Computed values

We ran rVV10 on CB4Cl6O (space group R3m) and found that its volume is 20.8 Å³/atom. In experiments on it, the volume is 22.69 Å³/atom (292 K, diffraction). We ran PET-MAD-S 1.6 (machine-learned potential) on ordered In0.75Ga0.25Sb (space group #123) and found that its volume is 27.0 Å³/atom.